DFT results

| Crystal | Symmetry | Case | Theory | Remark | net magnetization [μ_B/atom] | lab value |
|---|---|---|---|---|---|---|
| Ge2 Te5 V2 | P-3m1, no. 164 | - | GGA-PBEsol | - | 0.46 | - |
| ordered Sr0.5Ca0.5RuO3 | I-42m, no. 121 | biaxially strained by +0.5% in the (001) plane | GGA-PBE | - | 0.38 | - |
| NiO (nickel monoxide) | R-3m, no. 166 | +5.4% [11-20]/[1-100] shear strain | GGA-PBE | - | 0.00 | - |
| Cd1 Nd1 Pd1 | P-62m, no. 189 | - | GGA-PBEsol | - | 1.22 | - |
| hexagonal gadolinium(III) oxide | - | - | r²SCAN | - | 2.80 | - |
| SbInNi2O6 | R3 | +1% biaxial strain in the (0001) plane | HSE03 | - | 0.00 | - |
| MnCl2 (manganese dichloride) | C2/m, no. 12 | - | GGA-PBEsol | - | 0.00 | - |
| L10 NiFe | - | initial space group Cmmm | GGA-PBE | - | 1.58 | NiFe (alloy, Fm-3m): saturation moment per atom 1.64 μB (magnetic induction) |
| Co1 Rh1 | P-3m1, no. 164 | - | GGA-PBEsol | - | 0.93 | - |
| WCrSiN | Pmm2 | - | GGA-PBE | - | 0.08 | - |
| Cu1 Ni1 | Pmmn, no. 59 | biaxially strained by +0.75% in the (001) plane | GGA-PBE | - | 0.14 | - |
| Co1 Mn7 O12 | R-3, no. 148 | - | PBE+U | - | 1.50 | - |
| Au2 La1 Mn1 | P4/mmm, no. 123 | biaxially strained by +2% in the (001) plane | GGA-PBEsol | - | 1.02 | - |
| Fe4 Pb2 Sr1 | I4/mcm, no. 140 | - | GGA-PBE | - | 1.38 | - |
| Co2 Ni1 | Cm, no. 8 | ε = +3% along [001], all other strain components zero | r²SCAN | - | 1.46 | - |
| Co1 Ru1 Ta1 Ti1 | P4mm, no. 99 | biaxially strained by +2% in the (110) plane | GGA-PBE | - | 0.40 | - |
| RuNbO4 | Cmmm | on the lattice of VNbO4 | revPBE | - | 0.15 | - |
| Nb1 O4 V1 | Cm, no. 8 | - | GGA-PBEsol | - | 0.29 | - |
| bcc elemental iron | Im-3m, no. 229 | - | r²SCAN | - | 2.62 | saturation moment per atom 2.2 μB (bcc) |
| Li2 Mn1 O8 V3 | R3m, no. 160 | external pressure of 8 GPa | WC | - | 0.57 | - |
| CuAu-I-type MnPd | - | +5.4% [100]/[001] shear strain | LAK | - | 0.00 | - |
| As1 Li1 Mn1 | P4/nmm, no. 129 | - | GGA-PBEsol | - | 0.52 | - |
| L12 CuNi3 | - | external pressure of 8 GPa | r²SCAN | doubtful | 0.42 | - |
| CaLa2FeO6 | R-3 | -0.5% uniaxial strain along [0001] | PBE+U | - | 0.40 | - |